According to rev-vdW-DF2, rock-salt lead monotelluride [Fm-3m] has a bulk modulus K of 41 GPa. Experimentally, PbTe (Fm-3m) has a bulk modulus of 45.6 GPa (rock salt, 0 K, ultrasonic wave velocity in single crystal).

At the BLYP level, beta1-trinickel silicide shows a bulk modulus K of 180 GPa.

According to r2SCAN, Ba1 Fe1 O10 Si4 [P4/ncc] has a bulk modulus K of 89 GPa. As measured, it has a bulk modulus of 62 GPa (gillespite I (tetragonal), single crystal, isothermal, static compression).

At the vdW-DF-cx level, perovskite KNiF3 [Pm-3m] shows a bulk modulus K of 82 GPa. Experiment gives it a bulk modulus of 85.07 GPa (cubic perovskite, 298 K, adiabatic, from single-crystal elastic constants, ultrasonic pulse).

At the r²SCANh level, wolframite-type magnesium wolframate [P2/c] shows a bulk modulus K of 153 GPa. As measured, it has a bulk modulus of 160 GPa (wolframite, powder, high-pressure x-ray diffraction).

At the B3LYP, Reuss's bound, as under hydrostatic pressure level, zircon-type LuPO4 [I41/amd] shows a bulk modulus K of 142 GPa. Experiment gives it a bulk modulus of 169.3 GPa (Hill average of elastic constants measured by Brillouin scattering).

At the HSEsol level, monazite europium orthophosphate shows a bulk modulus K of 133 GPa. When it is measured, the bulk modulus is 127 GPa (polycrystal).

At the PBE+U level, spinel MnFe2O4 [Fd-3m] shows a bulk modulus K of 150 GPa. As measured, it has a bulk modulus of 185 GPa (spinel).

At the r²SCAN0 level, hafnium tin carbide MAX phase shows a bulk modulus K of 154 GPa. As measured, it has a bulk modulus of 169 GPa (MAX phase).

At the vdW-DF3-opt2 level, palladium cobalt oxide delafossite shows a bulk modulus K of 218 GPa. When it is measured, the bulk modulus is 224 GPa (delafossite, 3rd-order Birch-Murnaghan fit, high-pressure XRD).

According to BLYP, eulytine (bismuth orthosilicate) has a bulk modulus K of 46 GPa.

According to LDA, L12 Zr3Al has a bulk modulus K of 113 GPa.